EAM (force field) predicts that Ni$_3$Co$_3$Fe$_2$ [Fmmm] (-1.5% axial strain in the [010] direction) has a volume per atom of 11.2 Å3/atom.

r²SCAN+D3(BJ)-ATM predicts that Zn5S3Se2 [R3m] (at 3 GPa) has a volume per atom of 19.8 Å3/atom.

DFT-PBEsol gives ZnS [P6$_3$mc] (biaxial ε$_∥$ = +3%, (0001) plane) a volume per atom of 20.0 Å3/atom. In experiments on unstrained ZnS (10-layer polytype, P63mc), the volume is 19.76 Å³/atom (diffraction).

DFT (LDA) gives In$_2$STe$_2$ [R3m] a volume per atom of 26.5 Å3/atom.

DFT-PBEsol gives TiZrBa$_2$O$_6$ [P4mm] a volume per atom of 13.7 Å3/atom.

DFT (LDA) predicts that CsCl-type CsBr [Pm-3m] (at 6 GPa) has a volume per atom of 29.8 Å3/atom.

PET-OMat-S (machine-learned potential) gives Nb$_3$ZrSi$_4$ [Pmm2] a volume per atom of 16.7 Å3/atom.

MACE-MPA-0 (machine-learned potential) predicts that VTaTi$_2$S$_8$ [Cmm2] (biaxial ε$_∥$ = +1%, (100) plane) has a volume per atom of 19.7 Å3/atom.

MACE-MPA-0 (machine-learned potential) gives Ga$_2$YSc$_3$N$_6$ [Cm] a volume per atom of 13.9 Å3/atom.

DFT (LDA) predicts that ZrHfSi$_2$Se$_8$ [Pmm2] (at a pressure of 7.5 GPa) has a volume per atom of 20.2 Å3/atom.

PET-OMat-S (machine-learned potential) predicts that Ga$_2$Th [P6/mmm] has a volume per atom of 22.4 Å3/atom. As measured, it has a volume of 22.17 Å³/atom (diffraction).

DFT-r2SCAN predicts that In$_4$P$_2$AsSb [R3m] has a volume per atom of 28.7 Å3/atom.

rSCAN gives zincblende AlP [F$\bar{4}$3m] a volume per atom of 20.5 Å3/atom.

PET-OMAD-S (machine-learned potential) gives Zn$_2$STe [P$\bar{4}$m2] (biaxial ε$_∥$ = -3%, (001) plane) a volume per atom of 22.7 Å3/atom.

DFT-PBEsol gives In$_7$Cu$_3$Ni$_4$ [P3m1] (at a pressure of 10 GPa) (remark: doubtful) a volume per atom of 16.0 Å3/atom.

DFT-PBEsol gives MnNaP [P4/nmm] a volume per atom of 16.1 Å3/atom.

PET-MAD-S 1.6 (machine-learned potential) predicts that ScCuSSe [Pmm2] has a volume per atom of 22.4 Å3/atom.

Stillinger-Weber (force field) predicts that Zn$_3$Cd$_3$S$_5$Se [P3m1] has a volume per atom of 22.6 Å3/atom.

PET-OMat-S+D3(BJ) (machine-learned potential) gives AlGaN$_2$ [P3m1] a volume per atom of 11.0 Å3/atom.

DFT (LDA) predicts that FeSi-type RuSi [P213] has a volume per atom of 12.8 Å3/atom.

DFT-PBEsol gives InScN$_2$ [R$\bar{3}$m] (biaxial ε$_∥$ = -2%, (0001) plane) a volume per atom of 11.5 Å3/atom.

rigid-ion Morse (force field) gives SnZrSr$_2$O$_6$ [P4mm] a volume per atom of 14.0 Å3/atom.

DFT (LDA) predicts that Sb$_4$SeTe$_5$ [P1] (biaxial ε$_∥$ = -0.5%, (010) plane) has a volume per atom of 30.2 Å3/atom.

PET-OMat-S (machine-learned potential) gives simple cubic Sb a volume per atom of 29.6 Å3/atom. As measured, it has a volume of 31.55 Å³/atom (diffraction).